We ran optB88-vdW on CsRbZrF<sub>6</sub> (P3m1, trigonal) and found that its calculated smallest direct gap is 7.092 eV.

When GePbCSn (P3m1) is calculated with PET-OMat-S (machine-learned potential), the atomic volume is 24.6 A^3/atom.

We ran SCAN on Bi<sub>3</sub>AlO<sub>6</sub> (Cm, monoclinic) and found that its m<sub>e</sub>* is 0.79 m₀.

When BVCSi (R3m) is calculated with PBE+D3(BJ), the crystallographic density D<sub>x</sub> is 4.675 g/cm^3, the average nearest-neighbor distance is 1.850 angstrom, the cell parameter a is 2.728 angstrom, the unit-cell edge length c is 16.84 angstrom and the average Si-site bond length (13 nearest neighbors) is 2.510 angstrom.

In the lab, Cs3TiF7 (P4/mbm) shows a = 8.473, c = 6.313 Å (diffraction). We ran PBE on Cs<sub>3</sub>TiF<sub>7</sub> (P4/mbm, tetragonal) and found that its cell parameter a is 8.664 angstrom, its unit-cell edge length c is 6.361 angstrom, its crystallographic density D<sub>x</sub> is 4.031 g/cm^3, its average nearest-neighbor distance is 2.329 angstrom, its shortest bond length from Ti to its first coordination sphere is 1.890 angstrom and its longest Ti–neighbour distance in the first coordination sphere is 1.891 angstrom.

When YInAl<sub>2</sub>N<sub>4</sub> (P2/m, monoclinic) is calculated with PBEsol, the m<sub>e</sub>* is 0.31 m₀.

When In<sub>3</sub>TlSb<sub>2</sub>Bi<sub>2</sub> (Cm, monoclinic) is calculated with PET-OMat-S (machine-learned potential), the atomic volume is 39.1 A^3/atom.

Experiment gives LuAlO3 (P63/mmc) a = 3.614, c = 10.5 Å. When LuAlO<sub>3</sub> (P6<sub>3</sub>/mmc, hexagonal) is calculated with r2SCAN (remark: doubtful), the unit-cell edge length c is 11.49 angstrom.